DFT results

Compound, Symmetry, System, experiment, Theory, Calculated band gap [eV]
InAl2P3, "P3m1, No. 156", -3.6% biaxial strain in the (0001) plane, -, DFT (r2SCAN), 1.09
GaAlO3, "R3c, No. 161", +1% biaxial strain in the (0001) plane, "GaAlO3 (alloy, R-3c): band gap = 6.45 eV (film, XPS energy-loss onset)", HSE06@PBE, 5.78
Mo2ZrCN2, "I4/mmm, No. 139", -, -, DFT (PBEsol), 0.00
CaCl2, "Pnnm, No. 58", on the lattice of CaBr2, "unstrained CaCl2 (Pnnm): band gap = 10.5 eV (single crystal, XPS and quantum yield)", GW (G₀W₀@PBE), 7.78
RuTa3O8, "R-3, No. 148", on the lattice of RuIr3O8, -, vdW-DF2, 0.00
lithium niobite (LiNbO2), -, -0.5% biaxial strain in the (0001) plane, -, DFT (r2SCAN), 1.85
antifluorite K2Se, Fm-3m, +3% biaxial strain in the (001) plane, -, PBEsol+SOC, 1.91
AgAlTe2, "I-42d, No. 122", +3% uniaxial strain along [100], unstrained AgAlTe2 (I-42d): band gap = 2.3 eV, PBE+D3, 1.25
CdLaPd, "P-62m, No. 189", -, -, LDA (VWN), 0.00
β-Si3N4, P63/m, "+1% biaxial strain in the (0001) plane, other dimensions held", unstrained Si3N4 (amorphous): band gap = 5.0 eV (stoichiometric), DFT (PBEsol), 4.26
ordered WSe0.5Te1.5, "P-6m2, No. 187", P3m1 order with 0% unlike pairs, -, HSE06@PBE, 0.73
YLuO3, P3m1, +2.4% biaxial strain in the (0001) plane, -, LDA (VWN), 3.96
MnPS3, "C2/m, No. 12", +1% biaxial strain in the (001) plane, "unstrained MnPS3 (monoclinic, C2/m): optical gap = 3.0 eV", DFT (r2SCAN), 1.71
ordered KTa0.5Nb0.5O3, "Pmm2, No. 25", -, KTa0.5Nb0.5O3 (alloy): band gap = 3.6 eV, DFT (PBEsol), 1.78
TaNb3C2N2, C2/m, +4.5% biaxial strain in the (100) plane, -, PW91, 0.00
ordered Ga1.5Al1.5N2As, "Pmm2, No. 25", +1% uniaxial strain along [010], -, DFT (PBEsol), 0.00
ZnGeN2, "R3m, No. 160", +2% uniaxial strain along [0001], unstrained ZnGeN2 (Pna21): band gap = 3.2 eV, LAK, 0.00
wurtzite Si0.5Ge0.5, "P6_3mc, No. 186", -2.4% biaxial strain in the (0001) plane, "Si0.5Ge0.5 (alloy, amorphous): optical gap = 1.43 eV (film, hydrogenated a-Si,Ge:H, about 50 at.% Ge, magnetron sputtered, Tauc plot)", HSE06@PBE, 0.84
hexagonal GeSb4Te7, P-3m1, -1% biaxial strain in the (0001) plane, "GeSb4Te7 (amorphous): optical gap = 0.5 eV (film, optical transmission)", rVV10, 0.18
GeSi2, "P3m1, No. 156", -1% uniaxial strain along [0001], -, GW (G₀W₀@PBE), 0.90
ordered In0.25Ga0.25Al0.5N, "Pm, No. 6", -, -, DFT-LDA, 1.73
Mn2Fe2PtNi3, "Amm2, No. 38", +1% uniaxial strain along [100], -, DFT (PBE), 0.00
zinc-blende AlP, "F-43m, No. 216", -, "band gap = 2.52 eV (0 K, indirect)", GW (G₀W₀@LDA), 2.40
YZnNi4, "Cmmm, No. 65", -, -, DFT (PBEsol), 0.00